Calculated properties

When InGaO3 (P63/mmc) is measured, the volume is 11.42 Å³/atom (diffraction). We ran PBE on InGaO3 (R3c, No. 161) and found that its cell volume per atom is 11.5 Å^3/atom.
Experiment gives bulk HfO2 (monoclinic, P21/c) a smallest direct gap of 5.61 eV (powder, 300 K, diffuse reflectance). When the (010) surface of monoclinic HfO2 (P21/c) (10.4 Å film) is calculated with HSE03, the computed Eg (direct) is 2.730 eV.
When a neutral Y vacancy defect (Vac_Y) in ThCr2Si2-type YIr2Si2 (25-atom cell, chemical potentials of the pure elements) is calculated with r2SCAN, the energy of formation is 4.43 eV.
When the InGaAs2(100) surface (C2, No. 5) (film 14.8 angstroms in thickness) is calculated with PBE, the mean distance to the closest neighbouring atom is 2.534 Å, the geometric slab thickness excluding atomic radii is 13.37 Å and the shortest interatomic distance is 2.467 Å.
When Si-site Al (Al_Si) (site 2 of 6) in Si6GeCSn4 (Pm, No. 6) (16.7% Al doping) is calculated with rSCAN, the density of states within about 0.4 eV of the Fermi energy is 0.193 states/eV per atom.
When SiO2 (P43212) is measured, the volume is 14.36 Å³/atom (301 K, diffraction). When low cristobalite (SiO2) is calculated with PBE, the cell volume per atom is 14.9 Å^3/atom.
When a sheet of Hf2VS6 (C2/m, No. 12) (1-layer) is calculated with PBE+D3(BJ), the computed VBM–CBM gap is 0.00 eV.
When a sheet of WMoO6 (Pm, No. 6) (2-layer-thick film) is calculated with PBE0@PBE (remark: doubtful), the CBM depth below vacuum is 7.43 eV.
When a sheet of VSnS2Se2 (Pm, No. 6) (2-layer-thick film) is calculated with PBE+D3(BJ) (remark: doubtful), the workfunction is 5.40 eV.
We ran PBE on the ZrGe2(010) surface (Cmcm, No. 63) (film 7.4 angstroms in thickness) and found that its density of states within about 0.2 eV of the Fermi energy is 0.468 states/eV per atom.
When the Sr2PH(11-20) surface (P3m1, No. 156) (film 4.4 angstroms in thickness) is calculated with PBE (remark: doubtful: it includes the strain energy of another functional's geometry), the γ_surf is 0.50 J m⁻².
We ran PBE on Sn substituting for Si in LaCuSi (P63/mmc) (1 in 8) and found that its density of states within about 0.4 eV of the Fermi energy is 0.578 states/eV per atom.
When Cd4SeS3 (P-43m, No. 215) is calculated with PBE+D3, the compression modulus is 57 GPa.
When a sheet of W2Mo2S7Se (Pm) (2 layers) is calculated with PBE+D3(BJ), the computed VBM–CBM gap is 1.14 eV.
We ran MEAM (force field) on the Fe2Mn(0001) surface (P-3m1, No. 164) (film 17.9 angstroms in thickness) (remark: not the ground state) and found that its γ_surf is 2.05 J m⁻².
We ran PBEsol on Re-site Bi (Bi_Re) in a sheet of TiReS4 (16.7% Bi-doped, at an in-plane biaxial strain of -0.75%) (remark: doubtful: the average over energy may be far from the value at the Fermi level itself, and can even change the other way) and found that its density of states within about 0.4 eV of the Fermi energy is 0.333 states/eV per atom.